Simulation summary

Zr6Bi2SbO6 (Fmmm, #69) by DFT-PBEsol (remark: doubtful: it relaxed to a cell whose proportions differ from the given one's by over 8%) -> cell volume per atom 15.7 Å3/atom
Y4Co2Ni6SiGe7 (I-42m) by DFT-PBEsol -> cell volume per atom 15.3 Å3/atom
PtNiGa (C2/m, #12) by DFT-PBEsol -> cell volume per atom 13.1 Å3/atom
ordered Sn0.75Si0.25O2 (P3, #143) by SevenNet-0 (machine-learned potential) -> cell volume per atom 22.4 Å3/atom
MgZn2V2O8 (C2/m, #12) by DFT-HSE06 -> cell volume per atom 11.1 Å3/atom
Li2TlAsSe2S2 (Fmm2, #42) by SevenNet-0 (machine-learned potential) (remark: doubtful: it relaxed to a cell whose proportions differ from the given one's by over 8%) -> cell volume per atom 24.5 Å3/atom
ordered Cs0.5Rb0.25K0.25CdP (C2/m, #12) by DFT-HSE06 -> cell volume per atom 31.2 Å3/atom
CaV2O6 (C2/c, #15) by DFT-HSE06 -> cell volume per atom 16.2 Å3/atom
ordered ZrIBr0.5Cl0.5 (P1, #1) by r²SCAN+D3(BJ)-ATM -> cell volume per atom 29.5 Å3/atom
Pt5Cu (Cmmm, #65) by EAM (force field) -> cell volume per atom 14.3 Å3/atom
YTiF6 (Fm-3m, #225) by DFT-r2SCAN -> cell volume per atom 17.7 Å3/atom
celestine (SrSO4) (Pnma, #62) by DFT-PBEsol -> cell volume per atom 12.7 Å3/atom; vs experiment: volume 12.79 Å³/atom (diffraction)
Sc3Hf2NbN6 (C2/m) by DFT-r2SCAN -> cell volume per atom 11.3 Å3/atom
Rb4Cu3AuO8 (Cm, #8) by DFT-PBEsol (remark: doubtful: it relaxed to a cell whose proportions differ from the given one's by over 8%) -> cell volume per atom 19.8 Å3/atom
HgS (P4_2/mnm, #136) by DFT-r2SCAN -> cell volume per atom 27.3 Å3/atom; vs experiment: HgS (F-43m): volume 25.05 Å³/atom (diffraction)
ordered Cs2CaCl2I0.5Br1.5 (Amm2, #38) by DFT-r2SCAN -> cell volume per atom 38.8 Å3/atom